DFT results

Within GGA-PBE, LiBiTi2O6 in P4/mmm (on the lattice of LiBiHf2O6) is found to have a mean distance to the nearest neighbour of 2.209 Å and a mean distance from the Ti site to its 6 nearest neighbours of 2.061 Å.
Within GW (G0W0 from PBE), InGaAl2O6 in R3 (-1.2% biaxial strain in the (0001) plane) is found to have a calculated band gap of 5.18 eV.
Within GGA-PBE, Mn6IrPd in P-6m2 (+1.6% uniaxial strain along [0001], other dimensions held) is found to have a calculated band gap of 0.00 eV.
AlN in P-6m2 was studied in optB88-vdW, where its lowest optical phonon at the zone centre (negative if imaginary) equals -212.7 cm⁻¹.
Ba2SbTaO6 in Fm-3m was studied in TPSS, where its formation energy equals -2.58 eV per atom.
HfVO4 in Pc (-3% equibiaxial strain in (001)) was studied in HSE, where its largest spin moment on one atom equals 0.992 μB.
RuPt in R-3m (+1% biaxial strain in the (0001) plane, other dimensions held) was studied in GGA-PBEsol (remark: without LO-TO splitting), where its highest zone-center phonon equals 210 cm⁻¹.
Within SCAN, ordered Ga0.5Al0.5As in C2 is found to have a calculated band gap of 1.23 eV.
Within r²SCAN, Ba3LaBi2 in Immm is found to have a volume of 42.8 Å³ per atom.
Within LAK, Pb3Ti2O7 in I4/mmm (on the lattice of Pb3Zr2O7) (remark: doubtful) is found to have a hole mass (harmonic mean over directions) of 2.493 m_e.
Within r2SCANh, ZnTe in P6_3mc (uniaxial strain ∥ [0001]: -1%) is found to have a calculated band gap of 2.56 eV. In experiments on unstrained ZnTe (F-43m), the band gap is 2.39 eV (2 K).
Within GGA-PBEsol, GaAl2As3 in P3m1 is found to have a calculated smallest direct gap of 1.058 eV.